With PBEsol, we obtain for In4Al2As5Sb (Cm) a cell volume per atom of 27.2 Å3/atom.

With PET-OMat-S (machine-learned potential), we obtain for Zr3NbC4 (Pm-3m) a cell volume per atom of 12.6 Å3/atom.

Calculations on orthorhombic Ni3Sn2 (-2% (001) biaxial strain) with PET-MAD-S 1.6 (machine-learned potential) yield a cell volume per atom of 14.5 Å3/atom.

Calculations on C5MoTa3V (R3m) (+0.5% (11-20) biaxial strain) with PET-OMAD-S (machine-learned potential) yield a cell volume per atom of 10.4 Å3/atom.

Calculations on AlBN2 (Amm2) (at a pressure of 3 GPa) with rev-vdW-DF2 yield a cell volume per atom of 9.2 Å3/atom.

Calculations on CoNi2RuSi8 (Cmmm) (+1.5% (001) biaxial strain) with PET-OMat-S (machine-learned potential) yield a cell volume per atom of 13.8 Å3/atom.

In the lab, Nb2O5 (C2/c) shows a volume of 11.91 Å³/atom (diffraction). Calculations on Nb2O5 (niobium pentoxide) (P2/m) with MACE-MPA-0 (machine-learned potential) (remark: doubtful) yield a cell volume per atom of 14.5 Å3/atom.

With GFN1-xTB (tight binding), we obtain for AsIn4P2Sb (P-42m) a cell volume per atom of 28.7 Å3/atom.

Experiment gives unstrained SiC (P3m1) a volume of 10.34 Å³/atom (diffraction). With MACE-MPA-0 (machine-learned potential), we obtain for 39R-silicon carbide (R3m) (-1.5% (11-20) biaxial strain) a cell volume per atom of 10.3 Å3/atom.

With PET-OMat-S (machine-learned potential), we obtain for MoNb2O6 (P4_2/mnm) (-2.25% [001] uniaxial strain) (remark: doubtful: it relaxed to a cell whose proportions differ from the given one's by over 8%) a cell volume per atom of 12.4 Å3/atom.

Experiment gives GaAs (F-43m) a volume of 22.59 Å³/atom (diffraction). Calculations on wurtzite GaAs (P63mc) with rSCAN yield a cell volume per atom of 22.8 Å3/atom.

In the lab, unstrained PtSn (P63/mmc) shows a volume of 19.91 Å³/atom (diffraction). Calculations on NiAs-type PtSn (+2% [11-20] uniaxial strain) with PBE yield a cell volume per atom of 21.0 Å3/atom.